Computed values

La2Cu5Ga in Cmcm, No. 63; r2SCAN meta-GGA; plasma energy ħω_p 3.22 eV; Fermi-surface rms average of vF 3.39 ×10⁵ m/s; resistivity–mean free path product (ρλ) 17.2 ×10⁻¹⁶ Ω m²; lowest Drude plasma frequency 2.50 eV; maximum plasma energy ħω_p 3.87 eV; ρλ product along the best axis 12.5 ×10⁻¹⁶ Ω m²
Nb4Rh in Fmmm, No. 69; r2SCAN meta-GGA; plasma energy ħω_p 5.70 eV; Fermi-surface rms average of vF 4.41 ×10⁵ m/s; resistivity–mean free path product (ρλ) 7.32 ×10⁻¹⁶ Ω m²; lowest Drude plasma frequency 4.52 eV; maximum plasma energy ħω_p 6.79 eV; ρλ product along the best axis 4.89 ×10⁻¹⁶ Ω m²
MnFeCo2P2 in Pmc2_1, No. 26; r2SCAN meta-GGA; plasma energy ħω_p 1.47 eV; Fermi-surface rms average of vF 2.23 ×10⁵ m/s; resistivity–mean free path product (ρλ) 57.8 ×10⁻¹⁶ Ω m²; lowest Drude plasma frequency 1.37 eV; maximum plasma energy ħω_p 1.60 eV; ρλ product along the best axis 54.4 ×10⁻¹⁶ Ω m²
Sr3FeTiO7 in I4mm, No. 107; r2SCAN+U; plasma energy ħω_p 1.83 eV; Fermi-surface rms average of vF 5.38 ×10⁵ m/s; resistivity–mean free path product (ρλ) 80.5 ×10⁻¹⁶ Ω m²; lowest Drude plasma frequency 0.33 eV; maximum plasma energy ħω_p 2.23 eV; ρλ product along the best axis 54.4 ×10⁻¹⁶ Ω m²
Y6RuBi2 in P-62m; r2SCAN+rVV10; plasma energy ħω_p 1.80 eV; Fermi-surface rms average of vF 2.42 ×10⁵ m/s; resistivity–mean free path product (ρλ) 40.8 ×10⁻¹⁶ Ω m²; lowest Drude plasma frequency 1.52 eV; maximum plasma energy ħω_p 2.25 eV; ρλ product along the best axis 27.8 ×10⁻¹⁶ Ω m²
YTa2Fe2 in I4/mmm, No. 139; r2SCAN meta-GGA; plasma energy ħω_p 3.55 eV; Fermi-surface rms average of vF 4.40 ×10⁵ m/s; resistivity–mean free path product (ρλ) 17.9 ×10⁻¹⁶ Ω m²; lowest Drude plasma frequency 3.00 eV; maximum plasma energy ħω_p 3.79 eV; ρλ product along the best axis 16.3 ×10⁻¹⁶ Ω m²
La2Ni4GaAs3 in P-4m2, No. 115; r2SCAN meta-GGA; plasma energy ħω_p 3.89 eV; Fermi-surface rms average of vF 4.51 ×10⁵ m/s; resistivity–mean free path product (ρλ) 15.3 ×10⁻¹⁶ Ω m²; lowest Drude plasma frequency 3.05 eV; maximum plasma energy ħω_p 4.25 eV; ρλ product along the best axis 12.7 ×10⁻¹⁶ Ω m²
Cr3SiB4 in Pmmm, No. 47; r2SCAN meta-GGA; plasma energy ħω_p 2.53 eV; Fermi-surface rms average of vF 2.59 ×10⁵ m/s; resistivity–mean free path product (ρλ) 21.1 ×10⁻¹⁶ Ω m²; lowest Drude plasma frequency 1.90 eV; maximum plasma energy ħω_p 3.15 eV; ρλ product along the best axis 14.1 ×10⁻¹⁶ Ω m²
Sr2Ir2GaSn3 in Cm, No. 8; r2SCAN meta-GGA; plasma energy ħω_p 3.92 eV; Fermi-surface rms average of vF 5.44 ×10⁵ m/s; resistivity–mean free path product (ρλ) 18.6 ×10⁻¹⁶ Ω m²; lowest Drude plasma frequency 2.99 eV; maximum plasma energy ħω_p 4.82 eV; ρλ product along the best axis 12.8 ×10⁻¹⁶ Ω m²
TaFeCoNi in Pmmm, No. 47; r2SCAN meta-GGA; plasma energy ħω_p 3.82 eV; Fermi-surface rms average of vF 4.61 ×10⁵ m/s; resistivity–mean free path product (ρλ) 17.1 ×10⁻¹⁶ Ω m²; lowest Drude plasma frequency 3.70 eV; maximum plasma energy ħω_p 3.93 eV; ρλ product along the best axis 16.4 ×10⁻¹⁶ Ω m²
YSc3 in Cmcm, No. 63; r2SCAN meta-GGA; plasma energy ħω_p 2.55 eV; Fermi-surface rms average of vF 2.77 ×10⁵ m/s; resistivity–mean free path product (ρλ) 22.2 ×10⁻¹⁶ Ω m²; lowest Drude plasma frequency 2.05 eV; maximum plasma energy ħω_p 3.32 eV; ρλ product along the best axis 13.7 ×10⁻¹⁶ Ω m²
iridium in R-3m, No. 166; r2SCAN meta-GGA; plasma energy ħω_p 8.49 eV; Fermi-surface rms average of vF 6.22 ×10⁵ m/s; resistivity–mean free path product (ρλ) 4.66 ×10⁻¹⁶ Ω m²; lowest Drude plasma frequency 7.38 eV; maximum plasma energy ħω_p 8.99 eV; ρλ product along the best axis 4.28 ×10⁻¹⁶ Ω m²; vs observed: Ir (Fm-3m): product of resistivity and mean free path 3.8 10⁻¹⁶ Ω m² (film, 295 K, by Fuchs' model, Fuchs-Sondheimer fit of resistivity against thickness)